First-principles data

Formula	Space group	System	Theory	Remark	Result	experiment
monoclinic GaAl3PAs3	Cm	-0.5% biaxial strain parallel to (010)	r2SCAN	-	unit cell dimension a 13.12 Å; lattice constant b 3.990 Å; lattice parameter c 6.853 Å; density 3.821 g/cc; average distance from each atom to its closest neighbor 2.408 Å; shortest P–neighbor distance in the first coordination shell 2.371 Å	-
hexagonal NaAlAsH	P63mc	-1% uniaxial deformation along [11-20]	r2SCAN	-	unit cell dimension a 3.982 Å; lattice parameter c 10.85 Å; density 2.826 g/cc; average distance from each atom to its closest neighbor 2.048 Å; shortest Al–neighbor distance in the first coordination shell 1.658 Å; longest Al–X distance (X = first-shell neighbor) 1.658 Å	-
tetragonal Pt2AgGa	P4/mmm	-	r2SCAN	-	unit cell dimension a 2.892 Å; lattice parameter c 7.358 Å; density 15.31 g/cc; average distance from each atom to its closest neighbor 2.676 Å; average nearest-neighbor distance around Pt (CN = 13) 2.834 Å	-
Bi2OS2	P4/nmm	+3% biaxial strain in the (001) plane	HSE06+D3	-	unit cell dimension a 4.045 Å; lattice parameter c 13.65 Å; density 7.405 g/cc; average distance from each atom to its closest neighbor 2.509 Å; shortest O–neighbor distance in the first coordination shell 2.355 Å; longest O–X distance (X = first-shell neighbor) 2.355 Å	unstrained Bi2OS2 (P4/nmm): a = 3.961, c = 13.808 Å (powder XRD)
trigonal Cr2Fe	P-3m1	at 2.5 GPa	r2SCAN	doubtful	unit cell dimension a 4.079 Å; lattice parameter c 4.980 Å; density 7.398 g/cc; average distance from each atom to its closest neighbor 2.489 Å; ⟨d⟩ from the Cr site to its 8 NNs 2.495 Å	-
tetragonal YZnSn2	P4/nmm	-	r2SCAN	-	unit cell dimension a 4.336 Å; lattice parameter c 9.893 Å; density 6.995 g/cc; average distance from each atom to its closest neighbor 2.947 Å; shortest Sn–neighbor distance in the first coordination shell 2.787 Å; longest Sn–X distance (X = first-shell neighbor) 3.295 Å	-
ZnCd2C3N6	C2/m	+1% biaxial strain in the (010) plane	r2SCAN	-	unit cell dimension a 6.026 Å; lattice constant b 10.23 Å; lattice parameter c 5.226 Å; density 4.578 g/cc; average distance from each atom to its closest neighbor 1.499 Å; shortest Cd–neighbor distance in the first coordination shell 2.364 Å	-
CdI2-type tin diselenide	-	-	r²SCAN+D3(BJ)	-	unit cell dimension a 3.825 Å; lattice parameter c 6.230 Å; density 5.820 g/cc; average distance from each atom to its closest neighbor 2.712 Å; average nearest-neighbor distance around Sn (CN = 6) 2.712 Å	a = 3.811 Å (CdI2 type (C6)), density = 6.01 g/cm³ (trigonal)